{"compound": "CdZnTe2", "space_group": "R3m", "system": "(11-20) surface, 8.8 Å film", "method": "PBE0@PBE", "calculated band-gap energy [eV]": 3.10}
{"compound": "Sc2AlN3 (scandium aluminum nitride)", "space_group": "No. 164", "system": "(10-10) slab, 10.8 Å film", "method": "PW91", "calculated band-gap energy [eV]": 0.94}
{"compound": "hcp nickel(0001) surface", "space_group": "No. 194", "system": "8.0 Å film", "method": "WC", "calculated band-gap energy [eV]": 0.00, "measured": "bulk Ni (Fm-3m): band gap = 0 eV (a metal, no gap)"}
{"compound": "Zn2SSe", "space_group": "P3m1", "method": "HSE06", "calculated band-gap energy [eV]": 2.54}
{"compound": "In5As4Sb", "space_group": "No. 119", "method": "LDA", "calculated band-gap energy [eV]": 0.00}
{"compound": "PdNiGeSi(001) surface", "space_group": "No. 11", "system": "18.0 Å film", "method": "LDA", "calculated band-gap energy [eV]": 0.00}
{"compound": "L11 CoPt(10-10) surface", "system": "6.2 Å film", "method": "PBEsol", "calculated band-gap energy [eV]": 0.00, "measured": "bulk CoPt (phase not stated): band gap = 0 eV (metallic, no gap)"}
{"compound": "rutile hafnium oxide", "space_group": "No. 136", "method": "LDA", "calculated band-gap energy [eV]": 3.62, "measured": "HfO2 (phase not stated): band gap = 5.93 eV"}